Computed values

| Formula | Space group | Case | Method | Remark | Result | observed |
|---|---|---|---|---|---|---|
| In4SbAs3 | P-43m | - | DFT-PBEsol | - | incompressibility 53 GPa | - |
| Mo$_2$Si$_8$TaW | No. 35 | at 3 GPa | PBE+rVV10L | - | density of states within about 0.4 eV of the Fermi energy 0.237 states/eV per atom | - |
| NbO$_6$Pb$_2$Sc | No. 25 | -1.6% uniaxial strain parallel to [010] | HSE03 | - | calculated minimum direct band gap 3.261 eV | unstrained NbO6Pb2Sc (alloy, Pm-3m): band gap 3.2 eV (optical absorption edge) |
| Pb₄SSeTe₂ | Pmm2 | (010) in-plane biaxial strain of +0.8% | DFT-PBEsol | - | volume per atom 30.6 A^3/atom | - |
| Ba$_2$O$_6$SnZr | No. 123 | at 6 GPa | HSE06@PBE | - | calculated band-gap energy 5.11 eV | BaZr0.5Sn0.5O3 (alloy, Pm-3m) at ambient pressure: band gap 4.2 eV (UV-vis diffuse reflectance at room temperature) |
| ScTaVZr | No. 25 | - | DFT-PBE | - | E$_{form}$ 0.26 eV/atom | - |
| CSi$_3$ | No. 160 | -4.5% uniaxial strain parallel to [1-100] | GFN1-xTB (tight binding) | - | volume per atom 15.8 A^3/atom | - |
| InLi$_2$Si | No. 194 | at 2 GPa | DFT-PBEsol | - | cell parameter a 4.423 angstrom; lattice parameter c 8.776 angstrom; density ρ 3.503 g/cm3; average distance from each atom to its closest neighbor 2.724 angstrom | - |
| S$_4$Se$_4$TaW$_3$ | No. 156 | -1.5% uniaxial strain parallel to [1-100] | DFT-r2SCAN | - | density of states within about 0.4 eV of the Fermi energy 0.186 states/eV per atom | - |
| Pb$_7$S$_5$Te$_2$ | No. 12 | - | r²SCAN+rVV10 | doubtful: it includes the strain energy of another functional's geometry | E$_{form}$ -0.63 eV/atom | - |
| CdZn2Te3 | P63mc | - | PBE+D3(BJ) | - | electron effective mass m* 0.08 m_0 | - |
| CO$_4$Si | No. 82 | - | DFT-PBE | - | cell parameter a 4.435 angstrom; lattice parameter c 6.609 angstrom; density ρ 2.659 g/cm3; average distance from each atom to its closest neighbor 1.436 angstrom | - |
| Ca$_3$O$_4$Pb | No. 12 | - | MACE-MPA-0 (machine-learned potential) | - | E$_{form}$ -2.57 eV/atom | - |
| AgAuTi$_6$ | No. 123 | P4/mmm-ordered, unlike-pair fraction 67% | EAM (force field) | - | total-energy difference E − E(ordered Fm-3m) 0.370 meV atom⁻¹ | - |
| Al$_2$GaInN$_4$ | No. 111 | - | HSE06@PBE | - | calculated minimum direct band gap 3.104 eV | - |
| Al$_2$GaN$_4$Sc | No. 123 | - | DFT-HSE06 | - | calculated minimum direct band gap 1.970 eV | - |
| MgO$_3$Ti | No. 160 | - | DFT-PBEsol | - | lowest optical phonon frequency at Γ (imaginary shown as negative) -109.8 cm^-1; relative permittivity ε$_r$ (electronic contribution, averaged over directions) 5.103; orientationally averaged refractive index in the long-wavelength limit 2.259; Δn (n$_e$ − n$_o$) -0.155 | MgO3Ti (geikielite (hexagonal), R-3): refractive index 2.19 (mean index) |
| AlAsIn$_2$P$_2$ | No. 156 | at 2 GPa | DFT-HSE06 | - | calculated band-gap energy 1.52 eV | - |
| CdH$_2$Li | No. 123 | at 5 GPa | DFT (LDA) | - | calculated band-gap energy 0.00 eV | - |
| BiSbTe$_3$ | - | isolated sheet | DFT (LDA) | - | conduction band minimum below the vacuum level 4.57 eV | - |
| Cs4NiAs2Cl12 | R-3m | - | DFT-PBE | - | magnetization M 0.11 μ_B/atom | - |
| TiRu2Al | Fm-3m | on the lattice of TiNi2Al | DFT-r2SCAN | - | density of states within about 0.2 eV of the Fermi energy 0.782 states/eV per atom; average Fermi velocity 3.786 10⁵ m/s; VRH shear modulus G 136.4 GPa; isotropic Young's modulus in the Voigt–Reuss–Hill (VRH) scheme 362.5 GPa; second-order elastic constant C$_{11}$ 533.0 GPa; second-order elastic constant C$_{12}$ 263.9 GPa | - |
| NaNbO$_3$ | No. 160 | - | DFT (LDA) | doubtful: the cell is unstable against strain in DFT | second-order elastic constant C$_{11}$ 264.9 GPa; second-order elastic constant C$_{12}$ 135.8 GPa; second-order elastic constant C$_{13}$ 125.1 GPa; second-order elastic constant C$_{33}$ 241.4 GPa; second-order elastic constant C$_{44}$ -29.93 GPa | - |
| S$_2$SeZn$_3$ | No. 156 | P3m1-ordered, unlike-pair fraction 33% | DFT-PBEsol | - | E$_{form}$ -0.75 eV/atom | - |
| ordered Ge$_{0.75}$Si$_{0.25}$O$_2$ | No. 71 | uniaxial ε_[100] = -3.6%, ε$_⊥$ = 0 | rigid-ion Morse (force field) | - | E(ε) − E(0) 23.97 meV atom⁻¹; uniaxial stress (+ tensile, − compressive) -24.43 GPa | - |
| Co$_2$NiRuSi$_8$ | No. 10 | - | PET-OMat-S (machine-learned potential) | - | incompressibility 163 GPa | - |
| NiCdTi2O6 | R3 | - | CHGNet 0.3.0 (machine-learned potential) | - | VRH shear modulus G 43.77 GPa; isotropic Young's modulus in the Voigt–Reuss–Hill (VRH) scheme 117.9 GPa; second-order elastic constant C$_{11}$ 234.7 GPa; second-order elastic constant C$_{12}$ 129.1 GPa; second-order elastic constant C$_{13}$ 80.48 GPa; second-order elastic constant C$_{33}$ 155.7 GPa | - |
| MgO$_3$Zn$_2$ | No. 156 | biaxial ε$_∥$ = -3%, (0001) plane | rigid-ion Morse (force field) | - | E(ε) − E(0) 12.59 meV atom⁻¹; average in-plane stress (σ$_{xx}$ + σ$_{yy}$)/2 (tensile > 0) -6.002 GPa | - |
| CrHg$_2$O$_4$ | No. 139 | - | DFT-PBE | - | density of states within about 0.2 eV of the Fermi energy 0.332 states/eV per atom; near-E$_F$ spin polarization 21.63 %; maximum local spin moment 0.845 μ_B | - |
| zinc-blende SiGe | F-43m | -0.8% biaxial strain in the (110) plane | GFN1-xTB (tight binding) | - | E(ε) − E(0) 1.463 meV atom⁻¹; average in-plane stress (σ$_{xx}$ + σ$_{yy}$)/2 (tensile > 0) -1.213 GPa | - |
| TaNbCN | P3m1 | -3.6% biaxial strain in the (10-10) plane | optB86b-vdW | - | density of states within about 0.2 eV of the Fermi energy 0.575 states/eV per atom; average Fermi velocity 4.081 10⁵ m/s; E(ε) − E(0) 22.21 meV atom⁻¹; average in-plane stress (σ$_{xx}$ + σ$_{yy}$)/2 (tensile > 0) -6.300 GPa | - |
| CsH2PO4 | P21/m | - | AM05 | - | volume per atom 14.6 A^3/atom | volume 14.67 Å³/atom (diffraction) |